Calculated properties

tetragonal ordered Si₁.₅Ge₀.₅C (No. 119) by HSE06 -> calculated VBM–CBM gap 0.00 eV
sphalerite (zinc sulfide), -1% equibiaxial strain in (110) by PBEsol -> calculated VBM–CBM gap 2.10 eV; vs measured: unstrained ZnS (sphalerite, F-43m): band gap 3.6 eV (at Γ)
orthorhombic AcBr₂I (No. 63), uniaxial [010] strain of +3%, laterally clamped by HSE06 -> calculated VBM–CBM gap 3.83 eV
monoclinic CaScCuTe₃ (No. 11) by HISS+SOC -> calculated VBM–CBM gap 1.05 eV
In3AlN4 (P-43m) by HSE06 -> calculated VBM–CBM gap 1.54 eV
rhombohedral SnGeSb₂S₅ (No. 160) by HSE06 -> calculated VBM–CBM gap 0.15 eV
β-Sn (I41/amd) by HISS+SOC -> calculated VBM–CBM gap 0.00 eV; vs measured: band gap 0 eV (a metal, no gap)
monoclinic ordered SnPbSTe₀.₅Se₀.₅ (No. 6), +1.2% [100] uniaxial strain by DD-RSH-CAM -> calculated VBM–CBM gap 0.92 eV
rhombohedral Ga₇N₂P₂As₃ (No. 160), +1.5% biaxial strain in (0001), no Poisson relaxation by HSE06 -> calculated VBM–CBM gap 0.00 eV
tetragonal ordered Sr₀.₅Ca₀.₅O (No. 141) by TASK -> calculated VBM–CBM gap 5.05 eV
tetragonal Mn₂OSe (No. 122), lattice fixed to that of Cd₂OSe by HSE06 -> calculated VBM–CBM gap 0.87 eV
molybdenum trioxide-II (No. 11), +4.5% biaxial strain in (001), no Poisson relaxation by HISS -> calculated VBM–CBM gap 4.47 eV; vs measured: unstrained MoO3 (Pnma): band gap 2.9 eV (crystalline)
trigonal ordered Ge₀.₅Sn₀.₅S₁.₅Te₀.₅ (No. 156), -1.5% equibiaxial strain in (0001) by rVV10 -> calculated VBM–CBM gap 0.00 eV
SrGe3Si (I4mm) by HSE06 -> calculated VBM–CBM gap 0.00 eV
cubic CsK₂P (No. 225), lattice fixed to that of RbK₂P by HSE06 -> calculated VBM–CBM gap 2.19 eV
tetragonal ordered Mg₀.₅Cd₀.₅Sc₄Zr (No. 139), -0.8% equibiaxial strain in (110) by HSE06 -> calculated VBM–CBM gap 0.00 eV
gamma-germanium nitride, uniaxial [111] strain of +3%, laterally clamped by HSE06 -> calculated VBM–CBM gap 2.96 eV
MgO2 (Pa-3), -3% uniaxial strain along [001] by HSE06 -> calculated VBM–CBM gap 6.53 eV; vs measured: MgO2 (Pa-3): optical gap 4.41 eV (nanostructure, UV-Vis absorption)
hexagonal Ga₂Sb (No. 194), uniaxial [0001] strain of +2.4%, laterally clamped by HSE06 -> calculated VBM–CBM gap 0.00 eV
In2Al2PAs3 (P-4m2), +2% biaxial strain in the (110) plane by rev-vdW-DF2 -> calculated VBM–CBM gap 0.39 eV
trigonal SrCa₂F₆ (No. 162) by evGW0@r2SCAN -> calculated VBM–CBM gap 10.94 eV
27R-silicon carbide, -2% [0001] uniaxial strain by LDA -> calculated VBM–CBM gap 1.85 eV; vs measured: unstrained SiC (hexagonal, P63mc): band gap 3.26 eV
SrCa3Ag6Ge2 (R3m) by N12 (remark: doubtful: it relaxed to a cell whose proportions differ from the given one's by over 8%) -> calculated VBM–CBM gap 0.00 eV
Ca2STe (P4/mmm) by r2SCAN+D3(BJ) -> calculated VBM–CBM gap 2.22 eV
Ca2Al2O5 (Ima2) by HSE06 -> calculated VBM–CBM gap 5.34 eV
orthorhombic Ru₂PtNi (No. 65), +1.6% equibiaxial strain in (100) by HSE06 -> calculated VBM–CBM gap 0.00 eV
cubic MoVW₂ (No. 216) by HSEsol -> calculated VBM–CBM gap 0.00 eV
tetragonal Mg₃Y₂Sc (No. 123) by HSE06 -> calculated VBM–CBM gap 0.00 eV
rhombohedral SnGe₂Sb₂Te₆ (No. 160), P = 2 GPa by MS-PBEl -> calculated VBM–CBM gap 0.00 eV
monoclinic Ba₃SrCa₂S₆ (No. 8) by HLE17 -> calculated VBM–CBM gap 3.12 eV
tetragonal HfTiTaSn (No. 99) by HSE06 -> calculated VBM–CBM gap 0.00 eV
rhombohedral BeHgMg₂Te₄ (No. 160) by sX-LDA -> calculated VBM–CBM gap 1.38 eV